B3LYP gives rock-salt barium sulfide (Fm$\bar{3}$m) an atomic volume of 34.3 Å3/atom. Measurements on it find a volume of 32.58 Å³/atom (diffraction). revPBE gives huntite-type gadolinium iron borate an atomic volume of 10.6 Å3/atom. Experiment gives it a volume of 9.87 Å³/atom (297 K, diffraction). MS2 gives α-sodium metavanadate an atomic volume of 14.0 Å3/atom. In the lab, NaVO3 (Cc) shows a volume of 13.74 Å³/atom (diffraction). r²SCAN0 gives ZrSe3 (P21/m) an atomic volume of 24.9 Å3/atom. Experiment gives it a volume of 23.89 Å³/atom (diffraction). RPBE predicts that LaAu2Ge2 (I4/mmm) has an atomic volume of 22.0 Å3/atom. DFT-r2SCAN gives cubic Laves phase Zn$_2$Hf an atomic volume of 16.1 Å3/atom. Experimentally, it has a volume of 16.34 Å³/atom (diffraction). DFT-r2SCAN predicts that 1T-titanium disulfide has an atomic volume of 20.2 Å3/atom. In the lab, it shows a volume of 19.14 Å³/atom (diffraction). revTPSS gives rhombohedral thorium(IV) nitride (R$\bar{3}$m) an atomic volume of 16.8 Å3/atom. In the lab, it shows a volume of 16.96 Å³/atom (diffraction).